DFT results

B20 MnSi (001) in #198 (9.0 Å slab) was studied in LDA, where its magnetization M equals 0.78 μ_B/atom.

A (11-20) film of HfZr (about 10 Å thick, with Ga for the outermost Hf) was studied in PBEsol, where its WF equals 3.67 eV.

monoclinic AgAl6 (100) in #12 (4.3 Å slab) was studied in PBE, where its N(E) within ~0.2 eV of E_F equals 0.519 states/eV per atom.

rhombohedral InMg in #166 was studied in PBEsol, where its compression modulus equals 46 GPa.

Sb substituting for Sn in 2H-S2Sn in #164 (1 of 9 replaced) was studied in mBJ, where its net spin magnetisation per cell equals 0.926 Bohr magnetons and its maximum spin magnetic moment on a single atom equals 0.130 Bohr magnetons.

Within TPSS, rhombohedral ordered ZnS0.5Se0.5 (11-20) in #160 (7.8 Å slab) is found to have an E_vac − E_VBM of 5.90 eV.

Within PBE, the (110) surface of Sc3In2N5 in I4/mmm (9.2 Å film) is found to have an average nearest-neighbor distance of 2.224 Å, a height difference between the highest and lowest nuclei in the film of 7.014 Å and a shortest interatomic distance of 2.159 Å.

rhombohedral GeN2Zn (10-10) in #166 (5.1 Å slab) was studied in r2SCAN, where its surface energy per unit area equals 1.49 J/m^2.

In the lab, Cu (Fm-3m) shows a work function of 4.5 eV (photoelectric). Within r2SCAN, hcp Cu (0001) (16.5 Å slab) (remark: doubtful) is found to have a WF of 4.79 eV.

A sheet of W2S3Te in Pmn21 (3 layers) was studied in optB88-vdW (remark: doubtful), where its electron affinity equals 5.94 eV.

Within WC, the (0001) surface plane of ecandrewsite (O3TiZn) (4.6 Å slab) is found to have an electron affinity of 3.15 eV.

trigonal AlC3N3Ti8V in #156 was studied in PBE, where its N(E) within ~0.4 eV of E_F equals 0.525 states/eV per atom and its mixing energy relative to Ti8Al2C3N3 and Ti8V2C3N3 in the P3m1 structure equals 0.516 meV per atom.

Within PBE+D3(BJ), a two-dimensional crystal of β-GaSe (1L nanosheet) is found to have a cleavage energy of 0.30 J/m^2.

wurtzite AlN (10-10) (10.8 Å slab) was studied in RPBE (remark: doubtful: it includes the strain energy of another functional's geometry), where its surface energy per unit area equals 2.03 J/m^2.

The (100) surface of matlockite PbFCl in P4/nmm (8.0 Å film) was studied in PBE, where its electron affinity equals 3.08 eV.

Within PBEsol, orthorhombic ordered Ba0.5Sr0.5Hf0.5Zr0.5O3 in #47 is found to have a volume per atom of 14.2 Å³ per atom.

monoclinic Mg3PbSe6Sn2 in #12 was studied in PBE, where its volume per atom equals 24.9 Å³ per atom.

Within r2SCAN, monoclinic ordered Al0.8In0.2P0.6Sb0.4 in #8 is found to have a density ρ of 3.740 g/cc, an average nearest-neighbor distance of 2.445 Å, a lattice parameter along the a axis of 13.69 Å, a lattice parameter b of 4.124 Å, a c lattice constant of 10.11 Å and a ∠(a, c) of the conventional cell of 119.6 deg.

Within PBEsol, WAlN2 in P3m1 (remark: without LO-TO splitting) is found to have a top zone-centre optical mode of 771 cm-1.

Within LDA, a two-dimensional crystal of monoclinic GaTe in #12 (1L nanosheet) is found to have a directionally averaged hole effective mass (harmonic mean) of 0.327 mₑ.

When AlNi (Pm-3m) is measured, a = 2.881 Å (B2) and the density is 5.86 g/cm³. B2 AlNi was studied in LDA, where its lattice parameter along the a axis equals 2.837 Å, its density ρ equals 6.229 g/cc, its average nearest-neighbor distance equals 2.457 Å and its shortest interatomic distance equals 2.457 Å.

Within PBEsol, rhombohedral MgNi4S6 (0001) in #148 (10.7 Å slab) is found to have an average nearest-neighbor distance of 2.236 Å, a height difference between the highest and lowest nuclei in the film of 9.568 Å and a shortest interatomic distance of 2.170 Å.

tetragonal Co2Si2Th (100) in #139 (6.0 Å slab) was studied in PBEsol, where its calculated energy band gap equals 0.00 eV.

In experiments on InNNd3 (Pm-3m), the volume is 24.70 Å³/atom (diffraction). Within r²SCAN+rVV10, cubic InNNd3 in #221 is found to have a volume per atom of 25.7 Å³ per atom.